Simulation summary

We ran PBE on In2GeHfO7 [Cm] and found that its volume is 14.5 Å³ per atom. We ran PBEsol on Ga4Al4N7P [Cm] and found that its volume is 11.9 Å³ per atom. We ran PBE+D3(BJ) on SnPtTe4 [P-3m1] and found that its volume is 27.1 Å³ per atom. We ran PBEsol+D3(BJ) on ordered GaP0.6As0.4 [I-4m2] and found that its volume is 20.9 Å³ per atom. In the lab, CaHCl (P4/nmm) shows a volume of 16.96 Å³/atom (diffraction). We ran PBE on CaHCl [P63/mmc] and found that its volume is 17.6 Å³ per atom. We ran PBE+D3(BJ) on VMoSe2Te2 [P3m1] and found that its volume is 21.8 Å³ per atom. When ordered MgTe0.75S0.25 [Cm] is calculated with PBEsol, the volume is 30.2 Å³ per atom. We ran RPBE on ZrTaSiGe [Pm] and found that its volume is 17.6 Å³ per atom. In experiments on Cu3PS4 (Pmn21), the volume is 17.52 Å³/atom (diffraction). When Cu3PS4 (copper thiophosphate) [Pmn21] is calculated with PBEsol, the volume is 16.7 Å³ per atom. When MnN [P63mc] is calculated with SevenNet-0 (machine-learned potential), the volume is 10.0 Å³ per atom. When unstrained Na2CO3 (C2/m) is measured, the volume is 11.52 Å³/atom (diffraction). When Na2CO3 (sodium carbonate) [C2/m] (ε_biax = +3% in the (001) plane) is calculated with r2SCAN, the volume is 11.6 Å³ per atom. We ran r²SCAN+D3(BJ) on NbW3S7Se [P3m1] (-0.8% [11-20] uniaxial strain) and found that its volume is 18.5 Å³ per atom. We ran PBE on Ni3Al4 [C2/m] and found that its volume is 14.5 Å³ per atom. When Sc6FeTe2 [P-62m] is calculated with SevenNet-l3i5 (machine-learned potential), the volume is 21.8 Å³ per atom. We ran PBE on Ta2NbC3 [C2/m] (+0.8% [001] uniaxial strain) and found that its volume is 11.3 Å³ per atom. When WRu4Ir [Amm2] (-2.4% [100] uniaxial strain) is calculated with PBEsol, the volume is 13.7 Å³ per atom. We ran PBE on Sc2InGaO6 [P1] (P1 chemical order, 57% hetero-pairs) and found that its volume is 12.5 Å³ per atom. We ran PET-OMAD-S (machine-learned potential) on Cd3SSeTe [Imm2] (ε_biax = +1% in the (001) plane) and found that its volume is 29.0 Å³ per atom. In experiments on unstrained TiO2 (P42/mnm), the volume is 10.41 Å³/atom (diffraction). When TiO2 (titanium dioxide) [P3221] (ε_biax = -1.6% in the (0001) plane) is calculated with LAK, the volume is 19.9 Å³ per atom. We ran PBE on Tm2Pt7Ni2Ge3 [C2/c] and found that its volume is 16.2 Å³ per atom. When CoNi4Si10 [Immm] (-1% biaxial strain in the (010) plane) is calculated with PBEsol, the volume is 12.8 Å³ per atom. In the lab, TiS2 (P-3m1) shows a volume of 18.96 Å³/atom (diffraction). When TiS2 (titanium disulfide) [P-3m1] is calculated with PBE+D3(BJ), the volume is 17.9 Å³ per atom. When BAlN2 [P-6m2] is calculated with PBE, the volume is 10.2 Å³ per atom. We ran BLYP on Cd4ZnSeS4 [Cm] (-1.2% [010] uniaxial strain) and found that its volume is 26.3 Å³ per atom.